Measurements on Cs2AgBiCl6 (Fm-3m) find a volume of 31.43 Å³/atom (293 K, diffraction). When cesium silver bismuth chloride [P4/mmm] is calculated with PBEsol, the volume is 31.4 Å³/atom.
We ran PBE+D3(BJ) on HfSSe [P3m1] (P3m1 order with 50% unlike pairs) and found that its volume is 22.9 Å³/atom.
We ran PBEsol on Nb4As3P [P1] (P1 order with 44% unlike pairs) and found that its volume is 16.7 Å³/atom.
When ZrSi2O6 [C222] is calculated with PBEsol, the volume is 17.2 Å³/atom.
When Ag6ZnSi [Pmm2] (+0.75% biaxial strain in the (001) plane) is calculated with PBE, the volume is 17.2 Å³/atom.
As measured, VO2 (P21/c) has a volume of 9.84 Å³/atom (diffraction). When vanadium dioxide [Imma] (spins alternating (001) planes) is calculated with PBEsol, the volume is 15.0 Å³/atom.
When ZnSn3O4 [P4mm] is calculated with PBE+D3(BJ), the volume is 17.2 Å³/atom.
When In5AlP2As4 [Pm] is calculated with PBE, the volume is 27.4 Å³/atom.
We ran LDA on GeSi5N8 [Pm] (-2.4% biaxial strain in the (010) plane) and found that its volume is 10.2 Å³/atom.
In experiments on HfO2 (P21/c), the volume is 11.53 Å³/atom (diffraction). When HfO2 [P42/nmc] is calculated with PET-OMat-S (machine-learned potential), the volume is 11.2 Å³/atom.
We ran PBE on W3RuN4 [P3m1] and found that its volume is 11.8 Å³/atom.
When Fe3Co2Ni [Cmmm] (-0.5% uniaxial strain along [010]) is calculated with PBE, the volume is 11.5 Å³/atom.
As measured, unstrained Ca3WO6 (P21/c) has a volume of 12.91 Å³/atom (diffraction). We ran CHGNet 0.3.0 (machine-learned potential) on tricalcium tungstate [R-3] (-2% biaxial strain in the (0001) plane) and found that its volume is 14.2 Å³/atom.
Measurements on Si3N4 (P63/m) find a volume of 10.40 Å³/atom (295 K, diffraction). We ran PBE on beta-silicon nitride [P63/m] (started as P63) and found that its volume is 10.6 Å³/atom.
We ran PBE on ScLuTa2O8 [P2] (+1.5% uniaxial strain along [001]) and found that its volume is 12.5 Å³/atom.
When TiReS3Se [P3m1] (-3% biaxial strain in the (0001) plane) is calculated with PBE+D3(BJ), the volume is 17.3 Å³/atom.